Calculated properties

## HfSiO4 in F-43m, (001) in-plane biaxial strain of -2.25%
GW (G0W0@PBE) results
calculated minimum direct band gap: 6.899 eV

## MoNbSe2Te2 in P-6m2
DFT (LDA) results
remark: doubtful: it includes the strain energy of another functional's geometry
formation energy: -0.51 eV per atom

## 3R-WS2 in R3m
PBE+D3(BJ) results
remark: without LO-TO splitting
highest phonon wavenumber at q = 0 (without LO–TO splitting): 431 cm^-1
experiment: WS2 (P63/mmc): highest zone-centre phonon = 438.3 cm⁻¹ (powder, 300 K, infrared reflectance)

## indium aluminum arsenide InAlAs2 in F-43m, cell parameters taken from InAlP2
PBE+rVV10L results
calculated minimum direct band gap: 0.846 eV

## W5Mo2 in Fmmm, +2.4% uniaxial strain along [010]
EAM (force field) results
strain energy Es: 10.64 meV/atom
axial stress under uniaxial loading (tensile positive): 9.012 GPa

## LaYRh6Sn4 intermetallic in P6/mmm
PET-OMat-S (machine-learned potential) results
arithmetic mean of the Voigt and Reuss shear moduli: 61.96 GPa
isotropic Young's modulus in the Voigt–Reuss–Hill (VRH) scheme: 159.4 GPa
stiffness matrix element C11: 186.7 GPa
stiffness matrix element C12: 65.59 GPa
stiffness matrix element C13: 91.95 GPa
stiffness matrix element C33: 276.3 GPa

## Fe3Ni2 intermetallic in C2/m, biaxially strained by +2.4% in the (100) plane, cell otherwise fixed
DFT-PBEsol results
electronic density of states near the Fermi level (within about 0.2 eV): 1.037 states/eV per atom
spin polarization around the Fermi energy: -61.07 %
largest local magnetic moment (spin contribution): 2.587 Bohr magnetons
direction-averaged in-plane stress σip (positive for tension): 9.585 GPa
experiment: unstrained Fe0.6Ni0.4 (alloy, Fm-3m): ordered moment = 2.44 μB (polycrystal, for Fe, 298 K, disordered, neutron scattering)

## sodium copper bismuth fluoride Na2CuBiF6 in P4/mmm
PBE+D3 results
calculated energy band gap: 0.00 eV

## B4AlSbAs4 in Cm
CHGNet 0.3.0 (machine-learned potential) results
atomic volume: 16.6 Å³/atom

## CuLaBaBO5 in P4bm, +4.5% shear deformation between [001] and [100]
optB88-vdW results
electronic density of states near the Fermi level (within about 0.4 eV): 0.105 states/eV per atom

## strontium zirconium titanium oxide Sr2ZrTiO6 in I4/m, under 3 GPa pressure
rigid-ion Morse (force field) results
atomic volume: 12.9 Å³/atom

## Al3In3PAs5 in Cm
DFT-PBEsol results
a-axis lattice constant: 18.00 angstrom
lattice parameter b: 4.138 angstrom
c-axis lattice parameter: 8.259 angstrom
volumetric mass density: 4.610 g cm⁻³
nearest-neighbor distance averaged over all atoms: 2.490 angstrom
cell angle beta (conventional cell): 103.3 degrees

## Fe2RhNi intermetallic in P4/mmm
DFT-PBE results
atomic volume: 12.5 Å³/atom

## fluorite-type SnO2
MS2 results
atomic volume: 10.8 Å³/atom
experiment: SnO2 (P42/mnm): volume = 11.92 Å³/atom (diffraction)

## infinite-layer FeCaO2 in P4/mmm
DFT-PBEsol results
electronic density of states near the Fermi level (within about 0.2 eV): 0.455 states/eV per atom
average electron speed at the Fermi level: 3.777 10⁵ m/s
spin polarization around the Fermi energy: -56.73 %
arithmetic mean of the Voigt and Reuss shear moduli: 84.48 GPa
isotropic Young's modulus in the Voigt–Reuss–Hill (VRH) scheme: 207.8 GPa
stiffness matrix element C11: 316.2 GPa

## Al2Ga2GeO8 in C2/m, uniaxial [001] strain of +1.2%
MACE-MPA-0+D3(BJ) (machine-learned potential) results
atomic volume: 10.7 Å³/atom

## CdGeTi2O6 in R3
DFT-PBE results
stiffness matrix element C33: 109.1 GPa
stiffness matrix element C44: 16.72 GPa
VRH Poisson's ratio: 0.369
polycrystalline P-wave velocity: 5.465 km/s
vt (polycrystal): 2.487 km/s
Debye temperature derived from elastic moduli: 359.1 K

## Ag2SeBr6 in Fm-3m
DFT-r2SCAN results
calculated energy band gap: 1.48 eV

## pyrargyrite Ag3SbS3, under 0.5 GPa pressure
DFT-PBE results
remark: without LO-TO splitting
highest phonon wavenumber at q = 0 (without LO–TO splitting): 323 cm^-1
experiment: Ag3SbS3 (R3c) at ambient pressure: highest zone-centre phonon = 322 cm⁻¹ (powder, 77 K, infrared absorption)

## zinc-blende GaAs in F-43m
GFN1-xTB (tight binding) results
atomic volume: 24.1 Å³/atom
experiment: volume = 22.59 Å³/atom (diffraction)

## zirconium copper silicide ZrCuSi2 in P4/nmm, (001) in-plane biaxial strain of -3%
PW91 results
calculated energy band gap: 0.00 eV

## ScGe2SbSe5 in P3m1
GLLB-SC results
hole effective mass mh* harmonically averaged over directions: 0.452 mₑ

## silver chromium zirconium sulfide AgCrZrS4 in P2/m, cell parameters taken from AgCrZrSe4
DFT-PBE results
nearest-neighbor distance averaged over all atoms: 2.556 angstrom
mean radius of the first coordination shell around the sulfur site: 2.679 angstrom

## barium tin titanium oxide Ba2SnTiO6 in Amm2, uniaxial [001] strain of +0.5%
PET-OMAD-S (machine-learned potential) results
strain energy Es: 0.204 meV/atom
axial stress under uniaxial loading (tensile positive): 0.949 GPa

## TiO2 in Fd-3m, -1.5% biaxial strain in the (001) plane
DFT-PBE results
volumetric mass density: 1.801 g cm⁻³
nearest-neighbor distance averaged over all atoms: 1.816 angstrom
minimum distance from Ti to its nearest neighbors: 1.816 angstrom
maximum distance from Ti to its first-shell neighbors: 1.816 angstrom
εzz (z normal to the (001) plane): 2.299 %
experiment: unstrained TiO2 (phase not stated): density = 4.25 g/cm³ (theoretical density)

## Ba3Al2Sn2 intermetallic in Immm, (001) in-plane biaxial strain of +0.8%
DFT-PBEsol results
atomic volume: 35.0 Å³/atom
experiment: unstrained Ba3Al2Sn2 (Immm): volume = 35.41 Å³/atom (diffraction)

## sodium antimonide NaSb in P4/mmm, cell parameters taken from NaBi
DFT-PBEsol results
nearest-neighbor distance averaged over all atoms: 3.399 angstrom
mean Sb-site bond distance (CN = 12): 3.400 angstrom

## lithium calcium nitride LiCaN in Pnma, (001) in-plane biaxial strain of +2%
GW (G0W0@PBE) results
calculated energy band gap: 2.01 eV

## NiAl3 in R-3m
EAM (force field) results
atomic volume: 14.2 Å³/atom

## PbSi5C3Ge3 in P3m1, uniaxial [1-100] strain of +2.25%
MACE-MPA-0 (machine-learned potential) results
strain energy Es: 2.483 meV/atom
axial stress under uniaxial loading (tensile positive): 2.073 GPa

## rock-salt AgBr in Fm-3m
PBE+D4 results
calculated minimum direct band gap: 2.588 eV
experiment: AgBr (phase not stated): smallest direct gap = 4.44 eV (4.2 K, exciton peak plus binding energy, optical absorption)

## Sn2GeSiO8 in Cmm2, (010) in-plane biaxial strain of -1.5%
MACE-MPA-0 (machine-learned potential) results
remark: without LO-TO splitting
highest phonon wavenumber at q = 0 (without LO–TO splitting): 844 cm^-1